Formula & Space group & System & Functional & Remark & Result & measured \\
\hline
La3Ga3Al2SnO14 & P321 & - & r2SCANh & - & E_f -2.94 eV atom⁻¹ & - \\
Lu3Cu4Si4 & Immm & (011)-oriented surface & r2SCAN meta-GGA & - & surface formation energy 1.69 J/m² & - \\
ordered In0.75Ga1.25O3 & Ia-3d & - & evGW0 & - & calculated band gap E_g 4.03 eV & - \\
HgBeS2 & I-42d & - & Boltzmann equation in r2SCAN & - & fractional contribution of intermode tunnelling to κ_ph at T = 300 K from the phonon Boltzmann equation in r2SCAN 9.60 %; ratio of maximum to minimum directional lattice thermal conductivity at 300 K from the Boltzmann transport equation with the r2SCAN functional 1.17; lattice contribution to the thermal conductivity along the least conducting axis at 300 K, calculated by solving the BTE with the r²SCAN functional 1.82 W/(m·K); mean relative phonon linewidth at 300 K (BTE, r2SCAN) 3.03 %; κ_l,avg at T = 300 K (r²SCAN) 2 W/(m·K) & - \\
Te4O9 & R-3 & - & G0W0 with the Bethe-Salpeter equation (from r2SCAN) & estimated for the indirect exciton, with the direct one at 3.83 eV & calculated G0W0+BSE optical gap 3.66 eV & - \\
Mg2ZnBN3 & P6_3/mmc & - & DD-r2SCANH with spin-orbit coupling & - & calculated band gap E_g 2.81 eV & - \\
MgNi2Sn2 & Pmmn & - & r2SCAN meta-GGA & - & magnetic moment per atom 0.00 μ_B/atom & - \\
CaMg(PO4)F & C2/c & - & r2SCAN meta-GGA & - & lattice thermal conductivity along the most conductive direction at 300 K (BTE, r2SCAN) 2.13 W/(m·K) & - \\
Cs2Cd2S3 & C2/m & (111) surface & r2SCAN+rVV10 & - & surface formation energy 0.33 J/m² & - \\
CdGa4As4S & Cm & - & r2SCAN meta-GGA & - & magnetic moment per atom 0.00 μ_B/atom & - \\
CdSeO3 & Pnma & - & r2SCAN+rVV10 & - & theoretical density 5.94 g/cm3; E_compound − E_competing phases -69 meV per atom; E_coh per atom 3.69 eV atom⁻¹ & - \\
wurtzite-stannite Cu2MgSiSe4 & - & - & perturbation theory (r2SCAN) & - & high-frequency dielectric constant ε_∞ used in the AMSET calculation 7.1 & - \\
SrGaAsO & P6_3mc & - & r2SCAN meta-GGA & - & theoretical density 4.97 g/cm3; E_compound − E_competing phases -87 meV per atom; E_coh per atom 4.39 eV atom⁻¹ & - \\
LaIrSi3 & I4mm & - & r2SCAN meta-GGA & - & V/N 18.1 Å^3/atom & volume = 17.99 Å³/atom (diffraction) \\
Mg14AlBi & P-6m2 & - & r2SCAN meta-GGA & - & magnetic moment per atom 0.00 μ_B/atom & - \\
Sr2CuSi3 & Fmmm & - & anisotropic Eliashberg theory in r2SCAN & - & anisotropic Eliashberg Tc with the r2SCAN functional (incl. SOC correction, if any) 0.0 K & - \\